crystal & symmetry & experimental value & theory & result \\
\hline
Cs3In2Sb3 & Cmcm & - & DFT-r2SCAN & net magnetic moment μ 0.00 Bohr magnetons per atom \\
TiVO4F·H2O & P1 & - & r2SCAN+D4 & shear modulus 31 GPa; Young's modulus E 76 GPa \\
Os4Ta3Li & #141 & - & DFT-r2SCAN & atomic volume 15.2 A^3/atom \\
Ge2MoO6 & #12 & - & r2SCAN+rVV10 & atomic volume 9.9 A^3/atom \\
Cu2Si & #139 & - & DFT-r2SCAN & atomic volume 12.1 A^3/atom \\
NpNaO3 & #62 & - & DFT-r2SCAN & shear modulus 34 GPa; Young's modulus E 89 GPa \\
TiNbV2O9I & P4/n & - & r2SCAN+rVV10 & atomic volume 15.7 A^3/atom \\
Ni4La8Br7 & #12 & volume = 27.15 Å³/atom (293 K, diffraction) & DFT-r2SCAN & atomic volume 27.8 A^3/atom \\